Simulation summary

Crystal & Symmetry & Case & Theory & Volume [Å³ per atom] & lab value \\
\hline
AgSbS2 & Pmmm & - & PET-OMat-S (machine-learned potential) & 25.2 & AgSbS2 (C2/c): volume 23.17 Å³/atom (diffraction) \\
LaTaO4 & P2/c & +1% uniaxial strain along [001] & PET-OMat-S (machine-learned potential) & 14.1 & unstrained LaTaO4 (Cmc21): volume 13.63 Å³/atom (diffraction) \\
2H-WSe2 & - & -0.8% strain applied along the [1-100] axis & vdW-DF-cx & 20.4 & unstrained WSe2 (P63/mmc): volume 20.15 Å³/atom (diffraction) \\
rhombohedral SnSb2O4 & R-3m, no. 166 & under 0.5 GPa pressure & r2SCAN+D3(BJ) & 15.5 & - \\
tetragonal MnCo4Ni3 & P-4m2, no. 115 & +1% strain applied along the [001] axis & MEAM (force field) & 11.2 & - \\
CsCl-type ZrCu & - & under biaxial strain of +1.5% in the (001) plane & DFT-LDA & 16.4 & - \\
Cs3LuBr6 & Fm-3m & at 0.5 GPa & r2SCAN meta-GGA & 44.1 & - \\
Sc3In2AlN6 & C2/m & -1.5% biaxial strain in the (001) plane & DFT (PBE) & 11.3 & - \\
monoclinic HfWO5 & Pm, no. 6 & - & DFT (PBEsol) & 13.6 & - \\
tetragonal Mg4NPCl2 & I-4m2, no. 119 & - & DFT (PBEsol) & 17.0 & - \\
GeTiO4 & P-6m2 & - & DFT (PBEsol) & 22.9 & - \\
Zr2TaNbN4 & P-6m2 & - & DFT (PBEsol) & 11.0 & - \\